DFT results

PBEsol gives Cs2PbSnI6 (space group P4/m) an a-axis lattice constant of 8.560 angstrom, a c-axis length of 6.318 angstrom, a calculated density of 4.853 g cm⁻³ and a mean nearest-neighbour distance of 3.270 angstrom.
SevenNet-l3i5 (machine-learned potential) gives HfSiO4 (space group F-43m) an E_form of -3.1 eV atom⁻¹. In experiments on HfSiO4 (I41/amd), the formation enthalpy is -2050 kJ/mol (powder, 298 K, drop solution calorimetry).
WC predicts that Na2CuCl3 (space group P-3m1, no. 164) (at a pressure of 6 GPa) has a computed minimum direct energy gap of 2.530 eV.
r2SCAN predicts that Ruddlesden–Popper Ba3Sn2O7 has a mean atomic volume of 15 Å^3/atom.
PBEsol gives Sr2Cu3InO7 (space group Pmmm) (at 4 GPa) a N(E) within ~0.4 eV of EF of 0.273 states/eV per atom.
PBE0@PBE predicts that Ge3Si3N8 (space group R3, no. 146) (-2.4% biaxial strain parallel to (10-10)) has a computed minimum direct energy gap of 5.588 eV.
CHGNet 0.3.0 (machine-learned potential) gives HfZrCN (space group R3m, no. 160) (-1.2% biaxial strain parallel to (10-10)) a mean atomic volume of 12 Å^3/atom.
PET-OMat-S+D3(BJ) (machine-learned potential) gives B1 scandium mononitride (+2.4% biaxial strain parallel to (001)) a strain energy of 17.09 meV atom⁻¹ and an avg. in-plane stress (+ = tension) of 9.598 GPa.
PET-OMat-S (machine-learned potential) gives HfTiNbN3 (space group I4mm) (+1.5% biaxial strain in the (110) plane) a strain energy of 8.904 meV atom⁻¹ and an avg. in-plane stress (+ = tension) of 8.135 GPa.
PBEsol gives Sn6SiC5 (space group Cm, no. 8) (at a pressure of 4 GPa) a computed VBM–CBM gap of 0.0 eV.
LDA gives PbMg4Se5 (space group Imm2, no. 44) (lattice fixed to that of PbCd4Se5) (remark: doubtful) an electron band mass of 0.70 mₑ.
PBEsol gives double perovskite strontium copper tellurate (+1.6% biaxial strain parallel to (001)) a net magnetic moment μ of 0.1 μB per atom.
r2SCAN+SOC predicts that Li2AuIn (space group F-43m, no. 216) (at a pressure of 5 GPa) has a wavenumber of the lowest-lying optical phonon at the Brillouin zone centre (negative if imaginary) of 137.7 1/cm.
rSCAN predicts that NaFeO2 (space group C2/m) has a computed VBM–CBM gap of 0.9 eV.
PBEsol gives HfSi2N4 (space group Cc) a calculated density of 6.461 g cm⁻³, a mean nearest-neighbour distance of 1.767 angstrom, an a-axis lattice constant of 6.218 angstrom, a unit-cell edge length b of 9.615 angstrom, a c-axis length of 5.697 angstrom and a lattice angle β of the conventional cell of 118.7 °.
r2SCAN predicts that HfTiO4 (space group P-421m) (-0.5% uniaxial strain along [100]) has a computed minimum direct energy gap of 2.807 eV.
MACE-MPA-0 (machine-learned potential) predicts that SnGeSi10 (space group Cm, no. 8) has a mean atomic volume of 22 Å^3/atom.
SevenNet-l3i5 (machine-learned potential) gives ZnSnO2 (space group Imma) (at 2 GPa) a mean atomic volume of 17 Å^3/atom.
PBE predicts that orthorhombic tridymite (silicon dioxide) (space group C2221, no. 20) (+1% uniaxial strain parallel to [010]) has a maximum first-shell bond length around silicon of 1.626 angstrom and an average lateral strain of -0.087 %.
HSE06 gives orthorhombic zinc monoantimonide (-2% uniaxial strain parallel to [100]) a computed minimum direct energy gap of 1.034 eV.
PBE+U predicts that FeCoTe3O8 (space group C2, no. 5) has a mean atomic volume of 15 Å^3/atom.
PBEsol predicts that an atomically thin sheet of TaWS4 (uniaxial ΔL/L0 = +2.25% along the in-plane direction orthogonal to a shortest lattice vector) has a N(E) within ~0.2 eV of EF of 0.401 states/eV per atom, a strain energy of 5.570 meV atom⁻¹ and an in-plane uniaxial stress (+ tensile, − compressive) of 2.764 N/m.
PET-OMat-S+D3(BJ) (machine-learned potential) gives half-Heusler LuNiSb (space group F-43m) a longitudinal sound speed in the polycrystalline material of 4.457 km s⁻¹, a speed of sound (shear waves, polycrystal) of 2.670 km s⁻¹ and a Debye temperature from elastic constants of 325.8 K. As measured, LuNiSb (F-43m) has a longitudinal speed of sound of 4.5 km/s (polycrystal, 295 K, ultrasonic pulse measurement) and a transverse speed of sound of 2.585 km/s (polycrystal, 295 K, ultrasonic pulse measurement).
GFN1-xTB (tight binding) gives NbW3S8 (space group P63/mmc, no. 194) a N(E) within ~0.4 eV of EF of 0.382 states/eV per atom and an energy relative to the Pmm2 ordering of 2.211 meV atom⁻¹.
SevenNet-0 (machine-learned potential) predicts that Au3CdNiSe4 (space group P-43m, no. 215) has an E_form of 0.0 eV atom⁻¹.
PBEsol predicts that Fe2SbTe (space group P-6m2, no. 187) has a C12 of 73.41 GPa, a C13 of 84.20 GPa, a C33 of 250.7 GPa, a C44 of 84.15 GPa, a largest local magnetic moment (spin contribution) of 1.226 μ_B and a Poisson's ratio (Hill) of 0.259.
HSE06 gives pyrophanite (manganese(II) titanate) (space group R-3, no. 148) (biaxially strained by -4.5% in the (0001) plane, cell otherwise fixed) a net magnetic moment μ of 0.0 μB per atom.
PBE+D3(BJ) gives W4S5Se3 (space group P3m1, no. 156) (-1% biaxial strain parallel to (0001)) an a-axis lattice constant of 3.166 angstrom, a c-axis length of 24.83 angstrom, a calculated density of 8.722 g cm⁻³, a mean nearest-neighbour distance of 2.435 angstrom, a shortest Se–neighbor distance in the first coordination shell of 2.522 angstrom and a maximum first-shell bond length around selenium of 2.522 angstrom.
GW (G0W0 from LDA) predicts that Al2PAs (space group P3m1, no. 156) (+2.4% biaxial strain parallel to (0001)) has a computed VBM–CBM gap of 1.9 eV.
PBEsol predicts that Hf2ZrNbN4 (space group Cmmm) has a Debye temperature from elastic constants of 571.9 K.
PBEsol gives Al5Co3 (space group Im-3m, no. 229) a computed VBM–CBM gap of 0.0 eV.
PBE+D3(BJ) predicts that ZrWSe2Te2 (space group P3m1, no. 156) has an E_form of -0.6 eV atom⁻¹.